{"compound": "hexagonal barium titanate", "system": "[1-100] axis strained by +2%, remaining dimensions unchanged", "method": "DFT (PBE)", "remark": "doubtful", "energy relative to the unstrained cell [meV/atom]": 4.075}
{"compound": "RuPtNi2Ge4", "space_group": "Pm", "system": "-0.75% biaxial strain in the (010) plane", "method": "DFT-LDA", "lattice constant a [Å]": 5.550, "lattice constant b [Å]": 3.296, "lattice constant c [Å]": 6.073, "density [g/cm³]": 10.52, "mean distance to the nearest neighbour [Å]": 2.367, "shortest distance from Pt to its first shell of neighbours [Å]": 2.433}
{"compound": "VTa₃O₁₀", "space_group": "No. 6", "system": "ε_biax = -0.75% in the (100) plane", "method": "r2SCAN meta-GGA", "volume [Å³ per atom]": 13.2}
{"compound": "MgZn4S3Se2", "space_group": "R3m", "system": "-0.8% biaxial strain in the (0001) plane", "method": "rSCAN", "hole mass (harmonic mean over directions) [m_e]": 0.418}
{"compound": "WZrO₅", "space_group": "No. 31", "method": "DFT (PBEsol)", "energy of formation [eV per atom]": -2.66}
{"compound": "NiIrLaAs₂", "space_group": "No. 154", "method": "DFT (PBE)", "energy of formation [eV per atom]": -0.74}
{"compound": "Fe3PdNi2", "space_group": "C2/m", "system": "+2% biaxial strain in the (001) plane", "method": "DFT-LDA", "calculated band gap [eV]": 0.00}
{"compound": "SnIn₃Pt₂", "space_group": "No. 160", "method": "optB88-vdW", "energy of formation [eV per atom]": -0.41}
{"compound": "Co2Ni2B3", "space_group": "C2/c", "method": "DFT (PBE)", "volume [Å³ per atom]": 8.4}
{"compound": "wurtzite gallium arsenide", "system": "-2.25% uniaxial deformation along [11-20]", "method": "PET-MAD-S 1.6 (machine-learned potential)", "energy relative to the unstrained cell [meV/atom]": 4.013, "uniaxial stress, positive in tension [GPa]": -2.542}
{"compound": "titanium monosilicide", "space_group": "No. 65", "system": "+1.5% uniaxial deformation along [001]", "method": "DFT (PBE)", "longest distance from Si to its first shell of neighbours [Å]": 2.846, "mean transverse strain [%]": -0.642}
{"compound": "SnGa", "space_group": "No. 44", "method": "DFT (PBE)", "longest distance from Ga to its first shell of neighbours [Å]": 3.275}
{"compound": "Ni₇Fe₃Mn₂", "space_group": "No. 69", "system": "ε_biax = -1% in the (001) plane", "method": "MACE-MPA-0 (machine-learned potential)", "energy relative to the unstrained cell [meV/atom]": 2.808, "mean in-plane stress, positive in tension [GPa]": -3.977}
{"compound": "NiCoW₄", "space_group": "No. 166", "system": "P = 3 GPa", "method": "DFT (PBEsol)", "density of states within about 0.2 eV of the Fermi level [states/eV per atom]": 1.087, "spin polarisation near the Fermi level [%]": -4.23, "largest spin moment on one atom [μB]": 0.604}
{"compound": "Bi₄Te₃Se₃", "system": "2D sheet", "method": "r2SCAN+D3(BJ)", "ionization potential [eV]": 5.88}
{"compound": "CuLi₂NaS₂", "space_group": "No. 187", "method": "DFT (PBE)", "calculated smallest direct gap [eV]": 0.490}
{"compound": "Mg₃S₂Se", "space_group": "No. 164", "system": "ε_biax = +2% in the (11-20) plane", "method": "PET-MAD-S 1.6 (machine-learned potential)", "energy relative to the unstrained cell [meV/atom]": 7.242, "mean in-plane stress, positive in tension [GPa]": 3.040}
{"compound": "Al₂Co₄NbTi", "space_group": "No. 25", "system": "-1% uniaxial deformation along [001]", "method": "DFT (PBEsol)", "longest distance from Ti to its first shell of neighbours [Å]": 2.733, "mean transverse strain [%]": 0.410}
{"compound": "thiospinel Co₂ZnS₄", "method": "optB86b-vdW", "remark": "doubtful: it includes the strain energy of another functional's geometry", "energy of formation [eV per atom]": -0.68}
{"compound": "tetragonal lead tin fluoride", "method": "HSE06 hybrid DFT", "calculated smallest direct gap [eV]": 4.415, "measured": "PbSnF4 (fluorite, Fm-3m): band gap 3.5 eV (quenched to room temperature)"}
{"compound": "18R-zinc sulfide", "method": "DFT-LDA", "volume [Å³ per atom]": 19.0, "measured": "ZnS (4-layer polytype, P63mc): volume 19.81 Å³/atom (diffraction)"}
{"compound": "NbGaPb₂O₆", "space_group": "No. 123", "method": "HSE06@PBE", "calculated band gap [eV]": 2.83}
{"compound": "hcp titanium", "method": "r2SCAN meta-GGA", "density of states within about 0.2 eV of the Fermi level [states/eV per atom]": 0.909, "mean Fermi velocity [10⁵ m/s]": 3.141, "shear modulus (Hill average) [GPa]": 56.80, "Young's modulus (Hill average) [GPa]": 147.1, "elastic constant C11 [GPa]": 199.5, "elastic constant C12 [GPa]": 81.86, "measured": "shear modulus 45.6 GPa (α (hcp), 293 K), Young's modulus 116 GPa (ultrasonic pulse-echo), C11 162.4 GPa (α, hexagonal close-packed, single crystal, 298 K, adiabatic), C12 92 GPa (α, hexagonal close-packed, single crystal, 298 K, adiabatic)"}
{"compound": "PdNiSi2", "space_group": "Pmn21", "system": "+1% biaxial strain in the (100) plane", "method": "DFT (PBE)", "density of states within about 0.2 eV of the Fermi level [states/eV per atom]": 0.284, "energy relative to the unstrained cell [meV/atom]": 1.203, "mean in-plane stress, positive in tension [GPa]": 1.222}
{"compound": "hafnium silicate", "space_group": "No. 3", "method": "MACE-MPA-0 (machine-learned potential)", "volume [Å³ per atom]": 18.7, "measured": "HfSiO4 (I41/amd): volume 10.73 Å³/atom (diffraction)"}
{"compound": "PbSi₇C₈", "space_group": "No. 156", "method": "DFT-LDA", "lowest optical phonon at the zone centre (negative if imaginary) [cm⁻¹]": 60.12}
{"compound": "Pb2TiZrO6", "space_group": "P4/mmm", "method": "DFT (PBEsol)", "hole mass (harmonic mean over directions) [m_e]": 0.432}
{"compound": "Ga₂NAs", "space_group": "No. 8", "method": "r2SCAN+D4", "density of states within about 0.4 eV of the Fermi level [states/eV per atom]": 0.054}
{"compound": "silver iodide", "space_group": "No. 216", "system": "ε_biax = +3% in the (001) plane", "method": "r2SCAN meta-GGA", "energy relative to the unstrained cell [meV/atom]": 2.562, "mean in-plane stress, positive in tension [GPa]": 0.377}
{"compound": "Nb2Mo2Se7Te", "space_group": "Pm", "method": "GFN1-xTB (tight binding)", "remark": "doubtful: it relaxed to a cell whose proportions differ from the given one's by over 8%", "density of states within about 0.4 eV of the Fermi level [states/eV per atom]": 0.546, "shear modulus (Hill average) [GPa]": 17.71, "Young's modulus (Hill average) [GPa]": 48.05, "Poisson's ratio (Hill average)": 0.357}
{"compound": "marcasite-type ruthenium diantimonide", "method": "r2SCAN+rVV10", "bulk modulus [GPa]": 131}
{"compound": "SnAu₂Ag", "space_group": "No. 216", "method": "WC", "calculated band gap [eV]": 0.00}